Compound; Symmetry; System; Theory; Remark; Result; observed
NdCuGe; P63/mmc; -; r²SCAN; -; formation energy from the elements -0.74 eV atom⁻¹; -
tetragonal Hg₆GeS₈; P4̄2m, #111; -; HSE; -; "calculated minimum direct energy gap 1.13 eV; calculated Eg^SOC 1.11 eV"; -
LiHfPd; I4mm; interstitial H; r²SCAN; -; "H–host binding energy for a single guest atom 0.77 eV; relaxation volume Ω_rel of an interstitial hydrogen atom 2.7 Å³; net spin moment change of the simulation cell after inserting one hydrogen atom 0.00 Bohr magnetons"; -
orthorhombic Ti₃Cu₂ZnGa₆; Cmmm, #65; -; r2SCAN+rVV10; -; formation energy from the elements -0.43 eV atom⁻¹; -
Yb5(PO4)3(OH); P63; -; GGA-PBEsol; -; Hubbard-I promotion energy of an f electron into empty conduction states 2.7 eV; -
rhombohedral Li₅Si₂; R3̄m, #166; (0001) face; r2SCAN+rVV10; -; work function Φ 2.35 eV; -
monoclinic Pr₂IrAg; P2₁/m, #11; -; r²SCAN; -; formation energy from the elements -0.54 eV atom⁻¹; -
tetragonal Fe₇Cu₆Si₃; P4/mmm, #123; -; r²SCAN; -; calculated band gap 0.00 eV; -
NaCu2Mn2V3O12; C2/c; -; r²SCAN; the magnetic order is undecided; magnetization M 0.40 μB/atom; -
trigonal Li₂NbF₆; P3̄1m, #162; -; r²SCAN; -; average volume per atom 10.8 Å3/atom; volume = 10.95 Å³/atom (diffraction)
orthorhombic YZrNi₂; Amm2, #38; -; GGA-PBEsol; -; average volume per atom 17.6 Å3/atom; -
monoclinic ordered In₀.₂₅Ga₀.₇₅Te; Pm, #6; -; HSE; -; "calculated minimum direct energy gap 1.55 eV; calculated Eg^SOC 1.47 eV"; -
tetragonal Be₂GeSiP₄; I4̄2m, #121; -; HSE06+D3; -; magnetization M 0.00 μB/atom; -
orthorhombic Cd₂BeO₃; Cmc2₁, #36; -; G0W0@r2SCAN (with r2SCAN's spin-orbit coupling added); -; "calculated Eg^dir (G0W0+SOC) 2.67 eV; calculated offset of the smallest direct gap above the band gap in G0W0 with SOC 0.28 eV"; -
triclinic NiIn₃V₄O₁₆; P1̄, #2; -; r2SCAN+U; -; "calculated density 4.62 g/cm^3; decomposition energy (negative if stable) 35 meV per atom"; -
Ag7MnO12; F-43m; -; r²SCAN; -; formation energy from the elements -0.34 eV atom⁻¹; -
SrCu2O2; I41/amd; (100) surface, against: GaAs; r2SCAN+rVV10; -; "ionization potential (semilocal DFT) 3.81 eV; semilocal EA 1.77 eV"; -
cubic Fe₈Co₁₆Sn₇Si; Fm3̄m, #225; -; r²SCAN; -; "largest atomic magnetic moment 3.21 Bohr magnetons; saturation magnetization 1.35 T; Fermi-level spin polarization magnitude 100 %; energy advantage of parallel spin alignment over the best alternative arrangement 109 meV per magnetic atom"; -
CuMg4O5; Pnnm; -; r2SCAN+U; -; "largest atomic magnetic moment 0.66 Bohr magnetons; saturation magnetization 0.00 T; energy advantage of parallel spin alignment over the best alternative arrangement -51 meV per magnetic atom"; -
orthorhombic Al₃NbO₄(PO₄)₂; C222₁, #20; -; r²SCAN; -; electronic part of the relative permittivity at the r²SCAN level 2.20; -
tetragonal CuCo₂InS₄; I4̄2m, #121; -; r²SCAN; -; magnetization M 0.00 μB/atom; -
orthorhombic YScGa₄; Imm2, #44; (103) face; r²SCAN; -; r2SCAN E_ads(N₂, molecular) -0.61 eV; -
orthorhombic Li₃Ta₈Ir₈Al₃Sn₅; Pmm2, #25; -; GGA-PBEsol; -; bulk modulus B 195 GPa; -
orthorhombic K₂MgS₂; Ibam, #72; -; r²SCAN; -; "self-trapping energy EST of a hole 0.29 eV; single-particle level of the hole polaron measured from the VBM 1.09 eV"; -
triclinic Cs₁₁InNb₄Te₄S₁₂; P1, #1; -; r2SCAN+rVV10; -; "calculated density 3.92 g/cm^3; decomposition energy (negative if stable) 80 meV per atom; cohesive energy of the solid 3.98 eV atom⁻¹"; -
hexagonal Ta₃CdP₂S₂; P6̄2m, #189; -; r²SCAN; -; "flatness of the crystal's equilibrium form 5.24; percentage of total facet area from the dominant form in the equilibrium morphology 70 %; area-weighted mean surface energy from the Wulff construction 0.62 J m⁻²; formation energy E_f of 5 nm NPs -0.844 eV atom⁻¹"; -
orthorhombic ZnBeS₂; Pmc2₁, #26; -; r²SCAN; -; average volume per atom 16.9 Å3/atom; -
orthorhombic TiRhSi; Pnma, #62; (102) face; r²SCAN; -; work function Φ 4.03 eV; -
trigonal MgTa₂O₆; P3̄1m, #162; -; HSE; -; "calculated minimum direct energy gap 5.43 eV; calculated Eg^SOC 5.16 eV"; MgTa2O6 (P42/mnm): optical gap = 4.28 eV (at an unstated temperature, from the absorption edge in transmission, on a single crystal), band gap = 4.28 eV (absorption edge in optical transmission)
tetragonal MgGa₂SiN₄; I4̄2m, #121; -; r²SCAN; -; average volume per atom 10.9 Å3/atom; -
orthorhombic Y₂Ir; Pnnm, #58; -; r²SCAN; -; bulk modulus B 85 GPa; -
triclinic Y₂HfO₅; P1̄, #2; -; r²SCAN; -; calculated band gap 4.70 eV; -